Task: estimate the GGA-PBEsol result for LiAg<sub>2</sub>La<sub>3</sub>O<sub>6</sub> (lithium silver lanthanum oxide) (C2/m).
Answer: shear modulus (VRH average) 23.76 GPa, VRH-averaged elastic modulus E 65.81 GPa, Poisson's ratio (Voigt–Reuss–Hill average) 0.385, longitudinal sound velocity v<sub>l</sub> (polycrystalline) 4.814 km/s and polycrystalline transverse sound velocity 2.082 km/s

Q: What does r²SCAN give for Cu<sub>2</sub>ZnSnSe<sub>3</sub>Te (Cm) (ε<sub>biax</sub> = -2.4% in the (001) plane)?
A: The lattice parameter along the a axis is 8.035 angstrom, the b is 7.974 angstrom, the c is 7.195 angstrom, the theoretical density is 5.859 g/cm³, the mean distance to the closest neighbouring atom is 2.449 angstrom and the shortest Zn–X distance (X in the first shell) is 2.461 angstrom.

Q: What does BEEF-vdW give for LuOI (P4/nmm)?
A: The mean atomic volume is 25.0 Å³ per atom.
Experimentally, LuOI (P4/nmm) has a volume of 22.80 Å³/atom (293 K, diffraction).

Q: What does PET-OMat-S (machine-learned potential) give for Ge<sub>7</sub>C (Amm2)?
A: The mean atomic volume is 20.7 Å³ per atom.

Q: What does GGA-PBEsol give for Na<sub>3</sub>Ir<sub>3</sub>SeS<sub>5</sub> (Cm)?
A: The mean atomic volume is 18.0 Å³ per atom.

Q: What does WC give for MgYPdAg (R3m) (on the lattice of MgLaPdAg)?
A: The electronic density of states near the Fermi level (within about 0.2 eV) is 0.609 states/eV per atom and the average band velocity magnitude at E<sub>F</sub> is 5.376 10⁵ m/s.

Q: What does PET-OMat-S (machine-learned potential) give for intermetallic IrPtAg<sub>2</sub>Cu<sub>6</sub> (Pm)?
A: The shear modulus (VRH average) is 52.79 GPa, the VRH-averaged elastic modulus E is 141.6 GPa, the highest Gamma-point phonon wavenumber of the calculated cell is 238.2 cm-1, the enthalpy of mixing ΔH<sub>mix</sub> from the R3m end members PtAgCu<sub>3</sub> and IrAgCu<sub>3</sub> is 11.09 meV/atom, the Poisson's ratio (Voigt–Reuss–Hill average) is 0.341 and the longitudinal sound velocity v<sub>l</sub> (polycrystalline) is 4.302 km/s.

Q: What does r²SCAN give for BeCuSn<sub>2</sub>As<sub>4</sub> (beryllium copper tin arsenide) (I-42m) (remark: without LO-TO splitting)?
A: The highest-frequency Γ mode without LO–TO splitting is 482 cm-1.

Q: What does GGA-PBEsol give for MgZn<sub>3</sub>S<sub>3</sub>Te (P3m1)?
A: The electron effective mass is 0.16 m₀.

Q: What does r²SCAN give for Sc2InAl2N5 (C2/m) (-1% biaxial strain in the (001) plane)?
A: The computed lowest direct bandgap is 2.472 eV.

Task: estimate the SOGGA11 result for intermetallic CaPdGa<sub>2</sub>Pb (I4mm) (remark: doubtful: it relaxed to a cell whose proportions differ from the given one's by over 8%; without LO-TO splitting).
Answer: highest-frequency Γ mode without LO–TO splitting 189 cm-1

Task: estimate the rMS-RPBEl result for In<sub>3</sub>Al<sub>3</sub>N<sub>2</sub>As<sub>4</sub> (P3m1).
Answer: heat of formation -0.07 eV atom⁻¹

Task: estimate the LDA result for Hg2Zn3S3Te2 (R3m).
Answer: mean atomic volume 24.3 Å³ per atom

Q: What does r²SCAN give for La<sub>6</sub>CoO<sub>12</sub> (lanthanum cobalt oxide) (R-3)?
A: The largest atomic spin magnetic moment is 1.967 μB.

Task: estimate the GGA-PBEsol result for Ta<sub>2</sub>VC (tantalum vanadium carbide) (P6<sub>3</sub>/mmc).
Answer: mean atomic volume 13.9 Å³ per atom

Task: estimate the GGA-PBEsol result for KNa<sub>2</sub>TlBrCl<sub>3</sub> (Pm).
Answer: direction-averaged hole mass m<sub>h</sub> (harmonic mean) 1.287 m₀, shear modulus (VRH average) 10.43 GPa, VRH-averaged elastic modulus E 26.97 GPa, highest Gamma-point phonon wavenumber of the calculated cell 171.4 cm-1, enthalpy of mixing ΔH<sub>mix</sub> from the P2/m end members KNa<sub>2</sub>TlCl<sub>4</sub> and KNa<sub>2</sub>TlBr<sub>4</sub> 2.651 meV/atom and Poisson's ratio (Voigt–Reuss–Hill average) 0.293

Task: estimate the rSCAN result for AgRhSe<sub>2</sub> (silver rhodium selenide) (R-3m).
Answer: mean atomic volume 19.4 Å³ per atom

Q: What does HSE12 give for MgCd3Se2Te2 (Amm2)?
A: The Debye characteristic temperature from elastic data is 185.4 K.

Q: What does r2SCANh give for TlInBi<sub>2</sub>O<sub>8</sub> (thallium indium bismuth oxide) (C2/m) (remark: doubtful: the cell and its end members may not have kept one structure)?
A: The enthalpy of mixing ΔH<sub>mix</sub> from the Cmcm end members InBiO<sub>4</sub> and TlBiO<sub>4</sub> is 99.21 meV/atom.

Task: estimate the GGA-PBEsol result for SrCaNb<sub>2</sub>B<sub>8</sub> (strontium calcium niobium boride) (Immm) (remark: without LO-TO splitting).
Answer: highest-frequency Γ mode without LO–TO splitting 794 cm-1

Q: What does r²SCAN give for BaGe<sub>2</sub>Si<sub>2</sub> (P-3m1)?
A: The ρ(300 K) is 24.8 micro-ohm cm.

Task: estimate the AM05 result for intermetallic TiAl (Pm-3m) (with the lattice vectors of FeAl).
Answer: electronic density of states near the Fermi level (within about 0.2 eV) 0.737 states/eV per atom and average band velocity magnitude at E<sub>F</sub> 3.648 10⁵ m/s

Task: estimate the r²SCAN result for α-NaN<sub>3</sub>.
Answer: highest Gamma-point phonon wavenumber of the calculated cell 2195 cm-1

Q: What does MACE-MPA-0 (machine-learned potential) give for Sc<sub>2</sub>C (scandium carbide) (P6<sub>3</sub>mc)?
A: The heat of formation is -0.48 eV atom⁻¹.

Q: What does HSE give for zinc-blende GaN?
A: The computed energy band gap is 3.00 eV.
As measured, it has a band gap of 3.28 eV (zincblende, 0 K).

Q: What does rMS-RPBEl give for Nb<sub>3</sub>AsN (Pm-3m)?
A: The electronic density of states near the Fermi level (within about 0.2 eV) is 0.352 states/eV per atom.

Q: What does rVV10 give for ZrNb2WS8 (P3m1)?
A: The shear modulus (VRH average) is 21.90 GPa, the VRH-averaged elastic modulus E is 57.54 GPa, the elastic constant C<sub>11</sub> is 165.4 GPa, the elastic constant C<sub>12</sub> is 61.18 GPa, the elastic constant C<sub>13</sub> is 11.62 GPa and the elastic constant C<sub>33</sub> is 53.76 GPa.

Task: estimate the r²SCAN result for BeCdSe2 (Cm) (-1.5% biaxial strain in the (010) plane).
Answer: mean atomic volume 21.9 Å³ per atom

Task: estimate the HSE result for WCo3In2 (P4/mmm).
Answer: heat of formation 0.49 eV atom⁻¹

Task: estimate the rVV10 result for WMo2S5Te (P3m1).
Answer: compression modulus 56 GPa

Q: What does BEEF-vdW give for TaRu<sub>2</sub>Si (tantalum ruthenium silicide) (P4/mmm)?
A: The heat of formation is -0.51 eV atom⁻¹.

Task: estimate the BEEF-vdW result for intermetallic ZrAlGa<sub>2</sub> (P4/mmm) (remark: without LO-TO splitting).
Answer: highest-frequency Γ mode without LO–TO splitting 280 cm-1